First-principles data

Q: What does r2SCAN+rVV10 give for Sb8Te9 [R-3m]?
A: The bulk modulus is 33 GPa.

Task: estimate the r2SCAN, with independent particles result for HfZnAl2 [P4/mmm].
Answer: film's extinction coefficient k at 365 nm 2.82 and film's refractive index n at 365 nm 2.63

Q: What does r2SCAN+U give for K2MnV2O7 [P-421m]?
A: The density is 2.81 g/cm³ and the energy above competing phases is -13 meV/atom.

Q: What does r2SCAN+rVV10 give for Al2BiAs(113) surface [P-4m2]?
A: The surface energy is 0.7 J/m².

Q: What does optB86b-vdW give for Na2TlCl3 [P-3m1]?
A: The volume is 25 Å³ per atom.

Q: What does r2SCANh give for TiSn2O6 [P42/mnm]?
A: The net magnetic moment is 0.0 μB per atom.

Task: estimate the r2SCAN result for the (100) surface of Ti3NbC [C2/m].
Answer: work function 4.1 eV

Task: estimate the HSE06 result for GaAl2P3 [P3m1].
Answer: calculated least direct gap 2.97 eV, density 2.93 g/cm³ and energy above competing phases 2 meV/atom

Task: estimate the r2SCAN result for Sr3Ta4O12(100) surface [Im-3m].
Answer: surface energy 1.2 J/m²

Q: What does r2SCAN+rVV10 give for Sn2Te3 [R-3m]?
A: The shear modulus is 9 GPa and the Young's modulus is 24 GPa.

Task: estimate the strained cells' stresses (r2SCAN+rVV10) result for PbZrO3 [R-3].
Answer: longitudinal modulus, as AMSET was given it 89 GPa

Experimentally, Mn2SnO4 (inverse spinel, Fd-3m) has a saturation moment per atom of 0.0529 μB (low temperature, canted spins).
Task: estimate the r2SCAN+U result for Mn2SnO4 [P4322].
Answer: largest atomic moment 4.20 μB, magnetisation 0.00 T and lead of parallel spins over the best other order -32 meV per magnetic atom

Task: estimate the HSE06, with r2SCAN's spin-orbit correction result for CaSnN2 [Pna21].
Answer: calculated band gap in the photodiode 2.48 eV

Q: What does Boltzmann equation in PBEsol give for wurtzite-derived Mg2SbN3 (temperature: 300)?
A: The mean lattice thermal conductivity at 300 K by the Boltzmann equation in PBEsol is 37.21 W/(m K), the lattice thermal conductivity in its worst direction at 300 K by the Boltzmann equation in PBEsol is 33.73 W/(m K), the ratio of the best direction's lattice thermal conductivity to the worst's at 300 K by the Boltzmann equation in PBEsol is 1.29, the mean width of the phonons, as a share of their frequency, at 300 K by the Boltzmann equation in PBEsol is 0.53 % and the share of the lattice thermal conductivity that is tunnelling between modes at 300 K by the Boltzmann equation in PBEsol is 0.41 %.

Experiment gives Y2HfS5 (Pnma) a volume of 19.96 Å³/atom (diffraction).
Task: estimate the r2SCAN+rVV10 result for Y2HfS5 [Pnma].
Answer: volume 20 Å³ per atom

Q: What does Boltzmann equation in the hybrid HSE06 give for MgZn2S3 [Cmc21] (temperature: 300)?
A: The mean lattice thermal conductivity at 300 K by the Boltzmann equation in HSE06 is 15.47 W/(m K), the lattice thermal conductivity in its worst direction at 300 K by the Boltzmann equation in HSE06 is 14.43 W/(m K), the ratio of the best direction's lattice thermal conductivity to the worst's at 300 K by the Boltzmann equation in HSE06 is 1.15, the mean width of the phonons, as a share of their frequency, at 300 K by the Boltzmann equation in HSE06 is 1.28 % and the share of the lattice thermal conductivity that is tunnelling between modes at 300 K by the Boltzmann equation in HSE06 is 0.93 %.

Task: estimate the r2SCAN result for La3GaO6 [Cmc21].
Answer: density 6.12 g/cm³, energy above competing phases -6 meV/atom and cohesive energy 6.51 eV/atom

Q: What does r2SCAN give for MnRh4In3 [P4/mmm]?
A: The density is 10.62 g/cm³, the energy above competing phases is 0 meV/atom, the cohesive energy is 4.56 eV/atom and the states at Fermi level is 0.19 per eV per atom.

Q: What does r2SCAN+U give for Ce5V2O12 [C2/m]?
A: The largest atomic moment is 1.40 μB, the magnetisation is 0.27 T, the size of the spin polarisation at Fermi level is 100 % and the lead of parallel spins over the best other order is 8 meV per magnetic atom.

Q: What does r2SCAN+U give for SrCa2V2O8 [R-3]?
A: The bulk modulus is 99 GPa.

Q: What does r2SCAN give for PrMg4Ga2 [Cmmm]?
A: The formation energy is -0.4 eV per atom.

Task: estimate the r2SCAN+rVV10 result for CsAg3Se2 [C2/m].
Answer: net magnetic moment 0.0 μB per atom

Task: estimate the r2SCAN result for Ca2GaIrO6 [P21/c].
Answer: net magnetic moment 0.0 μB per atom

Task: estimate the AMSET without the carriers' screening of phonons (r2SCAN's bands fitted to HSE06's, with spin-orbit coupling) result for CuIn5Se4S4 [C2] (temperature: 600, bands: hse06, carriers: electrons, doping: 19).
Answer: Seebeck coefficient with 10¹⁹ electrons per cm³ at 600 K by AMSET -185 μV/K, peak power factor with electrons at 600 K by AMSET 4.2 μW/(cm K²), peak power factor with electrons at 600 K by AMSET along the best axis 4.4 μW/(cm K²), ratio of the best axis's peak power factor with electrons at 600 K by AMSET to the worst axis's at that doping 1.1 and peak figure of merit with electrons at 600 K for an assumed lattice 0.21

Q: What does r2SCAN give for the (101) surface of Pb2PtO6 [Pnnm]?
A: The surface energy is 1.2 J/m².

Task: estimate the r2SCAN result for TbAgSn [P63mc].
Answer: shear modulus 46 GPa and Young's modulus 116 GPa

Task: estimate the r2SCAN+rVV10 result for TlInS2-III [P63/mmc].
Answer: density 6.71 g/cm³, energy above competing phases -32 meV/atom and cohesive energy 3.49 eV/atom

Task: estimate the r2SCAN+U result for Fe2V4O13 [P21/c].
Answer: net magnetic moment 0.0 μB per atom

Task: estimate the r2SCAN result for the (21-31) surface of Fe10Al6B [P-31m].
Answer: surface energy 2.1 J/m²

Task: estimate the the Bethe-Salpeter equation (on r2SCAN's bands, from G0W0's gap) result for orthorhombic PrScO3 (remark: 4f levels left out).
Answer: calculated photon energy of the first bright exciton (counted from G0W0's gap) 6.26 eV

Q: What does Boltzmann equation in the hybrid HSE06 give for orthorhombic Zr3N4?
A: The share of the lattice thermal conductivity that is tunnelling between modes at 300 K by the Boltzmann equation in HSE06 is 12.11 %, the ratio of the best direction's lattice thermal conductivity to the worst's at 300 K by the Boltzmann equation in HSE06 is 2.60, the lattice thermal conductivity in HSE06 at 300 K in the worst direction is 3.31 W/(m K), the mean width of the phonons, as a share of their frequency, at 300 K by the Boltzmann equation in HSE06 is 2.18 % and the mean lattice thermal conductivity at 300 K by the Boltzmann equation in HSE06 is 5.27 W/(m K).

Q: What does PBEsol, with HSE06's band energies give for AlSb [F-43m]?
A: The acoustic phonons' share of the electrons' resistance, to the nearest 5% is 35 %, the momentum relaxation time of electrons is 71 fs, the electron mobility from full matrix elements, along the best axis is 360 cm²/(V s), the size of the Seebeck coefficient with 10¹⁸ electrons per cm³, by that model is 460 μV/K, the electrons' density-of-states mass on HSE06's bands is 1.34 mₑ and the weighted electron mobility, the mobility times the density-of-states mass to the power 3/2 is 550 cm²/(V s).